Calculated properties

r2SCAN predicts that CaCd2In (Fm-3m) (on the lattice of CaAg2In) has a calculated band gap of 0.00 eV.
PET-OMat-S (machine-learned potential) gives RhCuAs (F-43m) a lowest optical phonon at the zone centre (negative if imaginary) of 151.4 cm⁻¹.
vdW-DF2 gives Ni2GaAl (P63/mmc) a density of states within about 0.2 eV of the Fermi level of 0.497 states/eV per atom.
PBEsol gives Rb2SCl4I2 (I4/mmm) a bulk modulus of 17 GPa.
Stillinger-Weber (force field) gives ordered Hg0.2Zn0.8S0.2Te0.8 (R3m) (-0.5% uniaxial strain along [1-100]) (remark: without LO-TO splitting) a top optical phonon of 396 cm-1.
PBEsol predicts that Hf4CoAl (I422) has a volume of 18.3 Å³/atom.
AK13 predicts that K2NaIrH6 (Fm-3m) has a mean electron mass of 0.79 m_e.
OFR2 gives TiSnPt2S7Te (Cm) a mean electron mass of 0.38 m_e.
r2SCAN gives TaSi (Pnma) (+0.5% uniaxial strain along [001]) (remark: without LO-TO splitting) a top optical phonon of 450 cm-1.
r2SCAN+SOC predicts that Zr4TiAg (P4/mmm) has a density of states within about 0.2 eV of the Fermi level of 1.149 states/eV per atom.
r2SCAN+D3(BJ) gives Zr3S2SeTe3 (Cm) (at 6 GPa) a density of states within about 0.2 eV of the Fermi level of 0.427 states/eV per atom.
When unstrained Si3N4 (cubic spinel, Fd-3m) is measured, the band gap is 4.8 eV (powder, soft X-ray absorption and emission spectroscopy). DD-r2SCANH predicts that beta-Si3N4 (+2% uniaxial strain along [0001], other dimensions held) has a calculated smallest direct gap of 6.892 eV.
r2SCAN gives Hf3ZrCN2 (I4mm) a density of 11.54 g/cm³, a mean distance to the nearest neighbour of 2.247 Å, a lattice constant a of 4.560 Å, a lattice constant c of 9.232 Å and a mean distance from the Zr site to its 5 nearest neighbours of 2.271 Å.
PBEsol gives ScZrN (P-6m2) a calculated band gap of 0.00 eV.
PBE0-1/3+SOC predicts that Mg3Te2Cl2 (I213) has a calculated smallest direct gap of 4.539 eV, a shear modulus (Hill average) of 9.78 GPa, a Young's modulus (Hill average) of 26.76 GPa, an elastic constant C11 of 51.44 GPa, an elastic constant C12 of 24.96 GPa and an elastic constant C44 of 7.97 GPa.
r2SCAN gives ordered Mg0.75Hg0.25Te (P-43m) a calculated band gap of 1.54 eV.
r2SCAN predicts that Zr2Cd (P63/mmc) has a resistivity times mean free path, ρλ (along c) of 8.415 10⁻¹⁶ Ω m².
Experiment gives MgTe (F-43m) a band gap of 3.67 eV (2 K). HSE06 predicts that MgTe (P42/mnm) has a calculated smallest direct gap of 3.250 eV.
PET-OMat-S (machine-learned potential) predicts that CrMoSi3C5 (R3m) has a volume of 11.1 Å³/atom.
r2SCAN predicts that Ba5PbSr2Ta4O18 (P-6) (remark: doubtful: the cell and its end members may not have kept one structure) has an energy of mixing from Ba3SrTa2O9 and Pb3SrTa2O9 in the P63/m structure of 8.934 meV/atom.
HSE06 gives Hf2Ti3Ir (R-3m) an energy of formation of -0.46 eV/atom.
vdW-DF-cx gives Zr3Ir6Fe2Co (C2/m) a density of states within about 0.4 eV of the Fermi level of 0.990 states/eV per atom, a spin polarisation near the Fermi level of -22.46 % and a largest spin moment on one atom of 1.952 μB.
PET-OMat-S (machine-learned potential) predicts that Mo2Co (I4/mcm) has an elastic constant C44 of 106.3 GPa, a Poisson's ratio (Hill average) of 0.331, a longitudinal speed of sound in a polycrystal of 6.075 km/s, a transverse speed of sound in a polycrystal of 3.054 km/s and an elastic Debye temperature of 423.2 K.
WC gives TaRhCoCu (F-43m) a volume of 13.2 Å³/atom.